Task: estimate the DFT-PBEsol result for AlZr2Si2 (space group P-1).
Answer: density of states within about 0.4 eV of the Fermi level 0.436 states/eV per atom

Q: What does N12 give for ytterbium-site calcium (site 1 of 3) in Au3Yb7 (space group P63mc) (1 of 28 replaced)?
A: The density of states within about 0.4 eV of the Fermi level is 0.572 states/eV per atom.

Q: What does DFT-r2SCAN give for ZnAg2Ba2O2Se2 (space group I4/mmm)?
A: The lattice constant a is 4.226 Å, the lattice constant c is 20.27 Å, the density is 6.842 g/cm³, the mean distance to the nearest neighbour is 2.543 Å and the mean distance from Zn to its 4 nearest neighbours is 2.113 Å.

Q: What does DFT-PBEsol give for a neutral selenium vacancy defect in AlNaSe2 (space group I-42d) (32-atom supercell, elemental reference states)?
A: The defect formation energy is 2.73 eV.

Task: estimate the vdW-DF2 result for the (001) surface of Pd4Te (space group P-421c) (14.4 Å film) (remark: doubtful: it includes the strain energy of another functional's geometry).
Answer: surface energy 0.58 J/m2

Q: What does MACE-MPA-0 (machine-learned potential) give for a (100)-oriented surface of SnPdZr (space group Pnma) (t_film = 13.0 Å) (remark: doubtful)?
A: The surface energy is 1.41 J/m2.

Task: estimate the DFT-PBEsol result for a (100)-oriented film of PbAu2Y2 (≈8 Å thick, Au → Cu substitution at the outermost Au sites).
Answer: density of states within about 0.2 eV of the Fermi level 0.714 states/eV per atom

Q: What does DFT-r2SCAN give for a (010)-oriented surface of Zn2AuLa8 (space group C2/m) (t_film = 7.8 Å)?
A: The density of states within about 0.2 eV of the Fermi level is 1.218 states/eV per atom.

Task: estimate the r2SCAN+D3(BJ) result for platinum-site bismuth (site 2 of 2) in Pt2Ta2ZrSe10 (space group P3m1) (1 of 6 replaced).
Answer: substitution energy 1.37 eV

Task: estimate the MACE-MPA-0 (machine-learned potential) result for ZnP2 (space group Pna21).
Answer: volume 20.0 Å³/atom
As measured, ZnP2 (P41212) has a volume of 19.99 Å³/atom (diffraction).

Q: What does MEAM (force field) give for Ni2Pd5 (space group I4/mmm)?
A: The elastic constant C44 is 78.16 GPa, the Poisson's ratio (Hill average) is 0.362, the longitudinal speed of sound in a polycrystal is 4.886 km/s, the transverse speed of sound in a polycrystal is 2.275 km/s and the elastic Debye temperature is 318.7 K.

Task: estimate the r2SCAN+D3(BJ) result for a two-dimensional crystal of SnLu2Cl2 (space group P-3m1) (2-layer slab).
Answer: density of states within about 0.2 eV of the Fermi level 0.177 states/eV per atom

Q: What does DFT-r2SCAN give for indium-site iron (site 3 of 3) in In2Pt3 (space group P63/mmc) (1 of 16 replaced)?
A: The substitution energy is 1.40 eV.

Task: estimate the BEEF-vdW result for a neutral selenium vacancy defect in Pd2SeS3 (space group Pc) (supercell size: 24 atoms).
Answer: calculated gap between filled and empty levels 0.029 eV

Task: estimate the N12 result for the (010) surface of Au5Sn2Sb2 (space group C2/m) (8.9 Å film) (remark: doubtful: it includes the strain energy of another functional's geometry).
Answer: surface energy 0.36 J/m2

Q: What does DFT-HSE06 give for titanium-site ruthenium in beta-TiAl2O5 (with 25% ruthenium)?
A: The calculated widest gap near the Fermi level is 2.096 eV, the calculated gap between filled and empty levels is 2.096 eV and the net spin moment of the cell is 2 μB.

Task: estimate the DFT-HSE06 result for Pt substituting for Ag in rock-salt AgCl (space group Fm-3m) (1 in 16).
Answer: calculated gap between filled and empty levels 0.931 eV, net spin moment of the cell 0.999 μB and largest spin moment on one atom 0.713 μB

Task: estimate the DFT-HSE06 result for CaSc4Ni5 (space group P4/mmm).
Answer: density of states within about 0.2 eV of the Fermi level 0.459 states/eV per atom

Task: estimate the DFT-HSE06 result for neutral hydrogen in an interstitial position in Pt2Mo5Ti (space group P-4m2) (supercell size: 32 atoms).
Answer: density of states within about 0.4 eV of the Fermi level 0.736 states/eV per atom

Q: What does MS-B86bl give for a (10-11) film of IrRh2In4 (about 8 Å thick (on the ordered crystal's own axes), with Pb for the outermost In)?
A: The density of states within about 0.2 eV of the Fermi level is 0.609 states/eV per atom.

Q: What does DFT-r2SCAN give for a neutral titanium vacancy defect in Ti2CaSrO6 (space group I-42m) (supercell size: 40 atoms)?
A: The mean outward shift of the defect site's first shell of neighbours is 0.087 Å and the largest shift of a host atom is 0.220 Å.

Task: estimate the HSE06+D3(BJ) result for a two-dimensional crystal of Sn2Ti2NbS10 (space group C2/m) (1-layer-thick film).
Answer: density of states within about 0.2 eV of the Fermi level 0.109 states/eV per atom

Q: What does DFT-PBEsol give for AlZnPtRu (space group F-43m)?
A: The bulk modulus is 216 GPa.

Q: What does DFT-PBEsol give for a neutral manganese vacancy defect in MnCsCl3 (space group Pm-3m) (supercell size: 40 atoms)?
A: The net spin moment of the cell is 3 μB and the largest spin moment on one atom is 4.341 μB.